Simulation summary

crystal  symmetry  theory  result  lab value
Tl2BrCl  Amm2  HSE06  calculated band gap 2.80 eV  -
orthorhombic disilver chromate  -  r2SCAN  density 5.75 g/cc; energy relative to competing phases -54 meV per atom; cohesive energy E_c 4.10 eV per atom  density 5.62 g/cm³ (298 K)
U2OsC2  I4/mmm, No. 139  r2SCAN  rigidity modulus 61 GPa; Young's modulus 165 GPa  -
Os2TiSn  Fm-3m, No. 225  r2SCAN  formation energy per atom -0.31 eV per atom  -
Mg2Si  Fm-3m  r2SCAN  high-frequency dielectric constant ε_∞ (r2SCAN) 12.77  electronic permittivity 13.3
MgCuAs  P6_3mc, No. 186  r2SCAN  formation energy per atom -0.37 eV per atom  -
tungsten(IV) chloride (WCl4)  C2/m, No. 12  HSE06  calculated band gap 1.10 eV  -
Fe3Al  Fm-3m  r2SCAN  formation energy per atom -0.14 eV per atom  formation enthalpy -78 kJ/mol, or -0.202 eV/atom (assessed experimental data)
NdMg5As4  P-3m1, No. 164  r2SCAN  volume per atom 22.2 Å3/atom  -
EuGa2  P6/mmm  PBE  maximum on-site magnetic moment 6.76 μB; spontaneous magnetization 1.13 T; absolute spin polarisation at the Fermi level 51 %; magnetic energy difference ΔE = E_other − E_FM (lowest-energy other order) 2 meV per magnetic atom  -
Na3MgNbO5  C2/m, No. 12  r2SCAN  magnetic moment per atom 0.00 Bohr magnetons per atom  -
ThTaN3  Pnma, No. 62  r2SCAN  formation energy per atom -1.71 eV per atom  -
AgF3  R-3c  r2SCAN  formation energy per atom -1.15 eV per atom  -
AuGaTe2  Ibam, No. 72  HSE06 with spin-orbit coupling  bandgap calculated using HSE06 with SOC 0.32 eV; VBM spin splitting (HSE06) 0.000 meV; Rashba parameter at the valence band maximum (HSE06) 0.00 eV Å; CB-edge spin splitting Δ_c from HSE06 0.000 meV; α_R (CBM, HSE06) 0.00 eV Å; valley splitting at the valence band maximum (HSE06) 0.000 meV  -
Zr5AlSn2  I4/mcm, No. 140  r2SCAN  density 6.85 g/cc; energy relative to competing phases -20 meV per atom; cohesive energy E_c 5.41 eV per atom; electronic density of states at the Fermi level N(E_F) 0.83 per eV per atom  -
V3MnN  Pm-3m  r2SCAN  density 6.04 g/cc; energy relative to competing phases 161 meV per atom; cohesive energy E_c 4.99 eV per atom; electronic density of states at the Fermi level N(E_F) 0.69 per eV per atom  -
Ba2SrWO6  I4/m, No. 87  r2SCANh  calculated band gap 4.23 eV  -
CoRuP  Pnma  r2SCAN+rVV10  volume per atom 11.5 Å3/atom  -
Fe3CrO6  R32, No. 155  HSE06  maximum on-site magnetic moment 3.98 μB; spontaneous magnetization 0.00 T; magnetic energy difference ΔE = E_other − E_FM (lowest-energy other order) -185 meV per magnetic atom  -
MgV2H7  R-3m, No. 166  PBE  formation energy per atom -0.08 eV per atom  -
Y3CoAl3Ge2  P-62m, No. 189  r2SCAN  magnetic moment per atom 0.00 Bohr magnetons per atom  -
Li2TiCl6  R-3, No. 148  r2SCAN+rVV10  formation energy per atom -2.00 eV per atom  -
VSb  Cmcm  PBEsol  magnetic moment per atom 0.00 Bohr magnetons per atom  -
K2LiAlH6  R-3m, No. 166  PBE  density 1.57 g/cc; energy relative to competing phases -30 meV per atom; cohesive energy E_c 2.32 eV per atom  density 1.571 g/cm³
RbLaZnTe3  Cmcm, No. 63  r2SCAN+rVV10  formation energy per atom -1.33 eV per atom  -
K7Co8O16  P4mm  r2SCAN+U  density 3.64 g/cc; energy relative to competing phases 58 meV per atom; electronic density of states at the Fermi level N(E_F) 0.15 per eV per atom  -
iodine(V) fluoride (IF5)  I4, No. 79  HSE06  calculated band gap 6.68 eV  -
ScIrGe2  Pnma, No. 62  r2SCAN  volume per atom 16.7 Å3/atom  -
ScSbTe3  R3m, No. 160  r2SCAN+D4  volume per atom 31.4 Å3/atom  -
HfSeS2  P2_1/m, No. 11  HSE06+D3  magnetic moment per atom 0.00 Bohr magnetons per atom  -
KSc2InS4  P2/m  r2SCAN+rVV10  calculated band gap 0.85 eV  -
Li2Mn2OSe2  I4/mmm, No. 139  r2SCAN+rVV10  formation energy per atom -1.39 eV per atom  -